## MnC₂O₆ (space group P2₁/c, no. 14)
r²SCAN+rVV10 results
largest spin moment on one atom: 3.033 μB

## chalcopyrite CuInSe2 (space group I-42d), (110) surface, 8.3 Å film
DFT (PBE) results
ionization potential: 5.02 eV
measured: CuInSe2 (I-42d): ionisation energy = 5.65 eV (single crystal, (011) face, photoelectron spectroscopy)

## (001) B1 LaSb surface, film thickness 16.4 Å
DFT (PBE) results
work function: 3.83 eV

## Fe₂PAsSe₆ (space group Cm, no. 8), two-dimensional structure, 2-layer slab
rev-vdW-DF2 results
remark: doubtful
cleavage energy: 0.37 J/m2

## (010) Ge₃STe₂ surface (space group Cm, no. 8), film thickness 4.0 Å
DFT (PBEsol) results
ionization potential: 4.67 eV

## (112̄0) InGaAl₂N₄ surface (space group P3m1, no. 156), film thickness 8.1 Å
DFT (PBE) results
ionization potential: 5.46 eV

## Sn2SiGe7 (space group Cm), neutral Ge vacancy (site 7 of 7), 30-atom cell
DFT (PBEsol) results
density of states within about 0.4 eV of the Fermi level: 0.252 states/eV per atom

## InGaTe₂, neutral v_Te center (next to 3 Ga) in a sheet, 36-atom supercell
PBE+D4 results
electron affinity: 4.68 eV

## SnGeSi₆O₁₆ (space group Immm, no. 71)
DFT (PBEsol) results
formation energy: -2.50 eV/atom

## Ge₂SiC₃ (space group Cm, no. 8)
DFT (r2SCAN) results
lattice constant a: 10.52 Å
lattice constant b: 3.183 Å
lattice constant c: 4.637 Å

## Hf2TiCN2 (space group P3m1), (11-20) surface, 9.5 Å film
rev-vdW-DF2 results
remark: doubtful: it includes the strain energy of another functional's geometry
surface energy: 3.40 J/m2

## Zn₅SeTe₄ (space group I4̄, no. 82)
DFT (PBE) results
remark: doubtful: it includes the strain energy of another functional's geometry
formation energy: -0.50 eV/atom

## HfZr3O8 (space group I-42m)
MACE-MPA-0+D3(BJ) (machine-learned potential) results
highest zone-centre vibration of the computed cell: 684.9 cm⁻¹
energy of mixing from ZrO2 and HfO2 in the P42/nmc structure: 0.572 meV/atom

## ScGe2NbO8 (space group I-4), neutral Nb-on-Ge antisite (site 1 of 2), 24-atom cell, from the pure elements
DFT-LDA results
remark: doubtful: it includes the strain energy of another functional's geometry
formation energy: -2.69 eV

## ThGeTe (space group I4/mmm, no. 139)
TPSS results
remark: doubtful
density of states within about 0.4 eV of the Fermi level: 0.245 states/eV per atom

## (101̄0) La₂Sn surface (space group P6₃/mmc, no. 194), film thickness 9.8 Å
PET-MAD-S 1.6 (machine-learned potential) results
surface energy: 0.97 J/m2

## Cd₃Hg₃Se₂STe₃ (space group Cm, no. 8), neutral Te_Hg center (site 2 of 2), 36-atom supercell
DFT (r2SCAN) results
largest spin moment on one atom: 0.000 μB

## cinnabar (HgS) (space group P3₂21, no. 154), (101̄0) face, film thickness 4.8 Å
hybrid DFT (HSE06) results
remark: doubtful: a label or description may not fit the structure that was computed
computed smallest direct gap: 2.209 eV
measured: bulk HgS (P3121): band gap = 2.1 eV (red form)

## vysotskite (PdS) (space group P4₂/m, no. 84), Se_S center, 1 in every 16 substituted
DFT (PBEsol) results
substitution energy: 0.29 eV

## Nb₂CSn MAX phase (space group P6₃/mmc, no. 194), neutral Cᵢ center, 32-atom simulation cell, with respect to the elemental phases
DFT (r2SCAN) results
remark: doubtful: it includes the strain energy of another functional's geometry
formation energy: 3.22 eV

## PtCu2 (space group I4/mmm), (001) surface, 14.7 Å film
DFT (PBEsol) results
density of states within about 0.2 eV of the Fermi level: 0.403 states/eV per atom

## WMoSb2 (space group P-6m2), (11-20) surface, 3.6 Å film
AM05 results
work function: 4.70 eV

## Sc₂PdCdZn₂ (space group Amm2, no. 38)
PET-OMAD-S (machine-learned potential) results
volume: 17.4 Å³/atom

## (001) B20 MnSi surface, film thickness 9.0 Å
DFT (PBEsol) results
magnetic moment: 0.76 μB/atom